Computed values

PET-OMAD-S (machine-learned potential) run on Sb4Sn3Ge5 [P2] finished: ω_max(Γ) of the simulation cell = 150.3 cm^-1
rVV10 run on NbSnS3Se [Cm], sheet, 2 layers finished: IP = 5.8 eV
DFT (PBE) run on MgCdZnS3 [Cmc2_1, #36] finished: harmonic average of the effective mass of holes over crystal directions = 0.562 m_0
r2SCAN+D3(BJ) run on Al3PAs2 [I-4m2, #119] (remark: doubtful) finished: average electron effective mass = 0.32 m_0
DFT (PBEsol) run on Al2AsPO8 [I-4, #82], Cd-for-Al substitution (Cd_Al), 1 out of 4 finished: substitutional energy = 7.5 eV
MS2 run on Sr6Ca3La5 [Pm] (remark: doubtful: it includes the strain energy of another functional's geometry) finished: formation energy = 0.2 eV per atom
r2SCAN+rVV10 run on rhombohedral LaOF, neutral La vacancy (V_La), 24-atom simulation cell, with respect to the elemental phases finished: formation enthalpy = 15.0 eV
GFN1-xTB (tight binding) run on ordered InP0.75Sb0.25 [I-42m, #121] finished: atomic volume = 28 Å3/atom
DFT (PBE) run on InAlPAs [Pm, #6], neutral In-on-As antisite (In_As) (site 2 of 3), 24-atom simulation cell, with respect to the elemental phases finished: formation enthalpy = 2.7 eV
PBE+D3(BJ) run on ordered In0.25Ga0.75Te [P3m1, #156], neutral Ga vacancy (V_Ga) (site 2 of 3), simulation box of 32 atoms (remark: doubtful) finished: total spin moment per cell = 0.189 μB, maximum local spin moment = 0.018 μB
PBE+D3(BJ) run on ordered MoS1.25Te0.75 [P3m1, #156], neutral Te vacancy (V_Te) (site 1 of 3), simulation box of 36 atoms (remark: doubtful) finished: total spin moment per cell = 0.105 μB, maximum local spin moment = 0.022 μB
DFT-LDA run on S [C2, #5] (remark: doubtful: it relaxed to a cell whose proportions differ from the given one's by over 8%) finished: atomic volume = 21 Å3/atom; vs experimental value: S (Fddd): volume = 25.52 Å³/atom (diffraction)
DFT (PBE) run on Ta3AlC2 [P63/mmc], O substituting for C, 1 in 16 finished: substitutional energy = -0.9 eV
DFT (PBEsol) run on HfSiO4 [Fmmm] finished: calculated band gap E_g = 4.3 eV; vs experimental value: HfSiO4 (amorphous): band gap = 6.0 eV
optB86b-vdW run on WMo2(001) [Fmmm, #69], t_film = 6.7 Å (remark: doubtful: it includes the strain energy of another functional's geometry) finished: surface energy γ = 3.3 J/m²
SevenNet-l3i5 (machine-learned potential) run on Cs2FI [P4/mbm, #127] finished: formation energy = -2.1 eV per atom